Calculated properties

Within r²SCAN, the (11-1) facet of copper nickel oxide Cu3NiO6 (#10) is found to have a ΔE_ads(OH) at the r²SCAN level of 1.13 eV, a ΔE_ads(OOH) at the r²SCAN level of 4.27 eV and an OH adsorption energy minus OOH adsorption energy with the r2SCAN meta-GGA functional of -3.134 eV.
BaMn2Fe4O11 (Cc) was studied in r²SCAN+U, where its bulk modulus K equals 167 GPa.
A neutral O vacancy in PbTi2O6 (Pbcn) (O-rich) was studied in HSE, where its E_form equals 1.3 eV.
Within G₀W₀@r²SCAN, before the exciton, Mg5ZnO6 (C2/m) is found to have a one-shot GW bandgap before subtracting the exciton binding energy of 6.78 eV.
Within r²SCAN, the (0001) surface of Mg3Nb6O11 (P-3m1) is found to have a surface energy of 1.6 J/m².
Within r²SCAN, ThOs2Ge2 (I4/mmm) is found to have a magnetic moment per atom of 0.0 μB per atom.
LN-type zinc metastannate was studied in DD-r²SCANH with spin-orbit coupling, where its calculated energy gap equals 4.2 eV. When it is measured, the band gap is 3.4 eV.
Within r²SCAN, the (111) facet of ErTl7 intermetallic (#225) is found to have a ΔE_ads of undissociated NH3 at the r²SCAN level of -1.03 eV.
Within r²SCAN, molybdenum dinitride (#227) is found to have an optical dielectric constant calculated with r2SCAN of 14.37.
Within r²SCAN, a fluorine interstitial defect in copper silicide Cu8Si (#139) (remark: with the framework broken) is found to have a single-atom fluorine binding energy in the host of 0.37 eV.
Within r²SCAN+rVV10, C40 chromium disilicide is found to have a theoretical density of 5.19 g/cc, a signed distance to the hull of all other phases (positive above) of 21 meV per atom and a cohesive energy (E_coh) of 4.73 eV atom⁻¹. Experimentally, it has a density of 5 g/cm³ (hexagonal, theoretical density).
Within DD-r²SCANH with spin-orbit coupling, sodium ditungstate (#36) is found to have a DD-r2SCANH minimum direct gap minus fundamental gap of 0.27 eV.
Within r²SCAN, the (110) surface of HgCd3O4 (Pmn21) (remark: perhaps lowered by a distortion) is found to have a surface energy of 0.8 J/m².
Sr23Zr4TiO32 (Cmmm) was studied in r²SCAN, where its G equals 58 GPa and its Young's modulus (Y) equals 145 GPa.
Within the study of a defect (r²SCAN, against HSE06's band edges), an aluminum-for-silicon substitution in BeCdSi2As4 (#82) is found to have a defect formation energy at mid-gap under the most favorable growth conditions of -0.24 eV.
half-Heusler ScNiBi was studied in r²SCAN+rVV10, without spin-orbit coupling, averaged at 300 K, over all directions, where its average hole effective mass equals 0.38 m₀.
The (103) surface of LaCuSb2 (P4/nmm) was studied in r²SCAN, where its workfunction equals 3.9 eV.
Rb2Pb2Se3 (C2/c) was studied in r²SCAN, where its bulk modulus K equals 21 GPa.
BaMg2Si2O7 (#63) was studied in an estimate of Ce³⁺'s light (r²SCAN+U ΔSCF and a learned potential's force constants), where its estimated Ce³⁺ Stokes shift equals 0.39 eV and its predicted full width at half maximum of each of the two Ce³⁺ emission sub-bands at room temperature equals 247 meV.
An antimony-for-tellurium substitution in ordered Mg0.25Cd0.75Te (#38) was studied in r²SCAN+rVV10, against HSE06's band edges, where its ionisation energy of the defect's deepest level with respect to the closer band edge equals 0.62 eV, its acceptor ionisation energy (EA − EV) equals 0.62 eV, its classical capture barrier equals 0.80 eV and its acceptor PL peak energy equals 0.99 eV.
A phosphorus interstitial defect in magnesium tantalum nitride MgTa2N4 (#63) was studied in the study of a defect (r²SCAN, against HSE06's band edges), where its defect formation energy at mid-gap under the most favorable growth conditions equals -2.26 eV and its formation energy of the interstitial with the Fermi level at midgap, referenced to the pure element equals -3.41 eV.
A fluorine interstitial defect in chromium diphosphide (#12) was studied in r²SCAN (remark: in a cell of 18 atoms), where its single-atom fluorine binding energy in the host equals -0.24 eV and its relaxation volume of one F interstitial equals 21.6 Å3.
Within r²SCAN, the (041) facet of yttrium nickel silicide YNi4Si (#65) (without spin polarization) is found to have a surface energy of 2.0 J/m².
defect chalcopyrite zinc gallium telluride was studied in r²SCAN, where its theoretical density equals 5.51 g/cc, its signed distance to the hull of all other phases (positive above) equals -16 meV per atom and its cohesive energy (E_coh) equals 2.79 eV atom⁻¹. In the lab, it shows a density of 5.67 g/cm³ (defect chalcopyrite, structure assignment uncertain).
Cd3Te2Se (Cc) was studied in r²SCAN+rVV10, where its atomic volume equals 32 Å³ per atom.
wolframite-type zinc molybdate was studied in HSE, where its calculated direct gap Eg^dir equals 3.57 eV and its calculated electronic band gap Eg with SOC included equals 3.56 eV. In the lab, ZnMoO4 (P2/c) shows a band gap of 3.22 eV (wolframite).
The (11-20) facet of WC-type ruthenium monoboride was studied in r²SCAN+rVV10, where its surface energy equals 3.5 J/m².
Within HSE06+D3, Te2SeO7 (Pmn21) is found to have an atomic volume of 15 Å³ per atom.
Within r²SCAN, the iron cobalt boride FeCo10B3 (#225) is found to have a G of 85 GPa and a Young's modulus (Y) of 226 GPa.
Within r²SCAN, Ba3Dy4O9 (R32) is found to have a bulk modulus K of 113 GPa.
Within r²SCAN, SrCaYRuO6 (Pc) is found to have a ΔG_OH* of 1.02 eV, an O₂ evolution overvoltage of 0.49 V, a free energy change from *OH to *O of 1.18 eV and a distance of the descriptor ΔG(*O) − ΔG(*OH) from 1.6 eV of 0.42 eV.
LiPa3O8 (C2) was studied in r²SCAN, where its calculated direct gap Eg^dir equals 3.48 eV.